GGA-PBEsol gives Al<sub>5</sub>Ru<sub>3</sub> (P2/m) a density of states within about 0.2 eV of the Fermi level of 0.472 states/eV per atom, a shear modulus (Hill average) of 57.73 GPa, a Young's modulus (Hill average) of 149.8 GPa, a Poisson's ratio (Hill average) of 0.297, a longitudinal speed of sound in a polycrystal of 5.771 km/s and a transverse speed of sound in a polycrystal of 3.098 km/s.

r²SCAN gives KRbNaSb (F-43m) (remark: doubtful) a hole mass (harmonic mean over directions) of 2.294 m_e.

EAM (force field) predicts that Mo<sub>3</sub>Ti<sub>5</sub> (Im-3m) has a volume of 16.7 Å³/atom.

In the lab, Si0.5Ge0.5 (diamond-type random alloy, Fd-3m) shows a highest zone-centre phonon of 490 cm⁻¹ (film, 300 K, Raman scattering). Tersoff (force field) predicts that zinc-blende SiGe (F-43m) (+2.25% uniaxial strain along [110], other dimensions held) (remark: without LO-TO splitting) has a top optical phonon of 438 cm-1.

MACE-MPA-0 (machine-learned potential) predicts that beta-Sn (I4<sub>1</sub>/amd) ((100)-plane biaxial strain: +1.6%, cell clamped out of plane) has a lowest optical phonon at the zone centre (negative if imaginary) of 46.19 cm⁻¹.

MACE-MPA-0 (machine-learned potential) gives GaCuMgSr (R3m) (remark: without LO-TO splitting) a top optical phonon of 215 cm-1.

Measurements on unstrained Se (P3221) find a smallest direct gap of 1.95 eV (at an unstated temperature). HSE06+D3(BJ) gives gray Se (biaxial ε<sub>∥</sub> = -0.8%, (11-20) plane) a theoretical smallest direct gap of 1.867 eV.

r2SCAN+rVV10 predicts that Ni<sub>2</sub>MoHfGe<sub>4</sub> (P4mm) (remark: doubtful: it includes the strain energy of another functional's geometry) has an energy of formation of -0.33 eV/atom.

AM05 gives In<sub>2</sub>ScBa (P4/mmm) (remark: doubtful: it includes the strain energy of another functional's geometry) an energy of formation of -0.42 eV/atom.

In experiments on VSi2 (P6222), the formation enthalpy is -30 kcal/mol, or -0.434 eV/atom (298 K). PET-MAD-S 1.6 (machine-learned potential) gives C40 VSi<sub>2</sub> (P6<sub>2</sub>22) an energy of formation of -0.46 eV/atom.

MS-PBEl gives RhIrFeGe (F-43m) an energy of formation of -0.24 eV/atom.

HSE predicts that TiHfAl<sub>4</sub>O<sub>10</sub> (Amm2) has a theoretical band gap of 4.99 eV.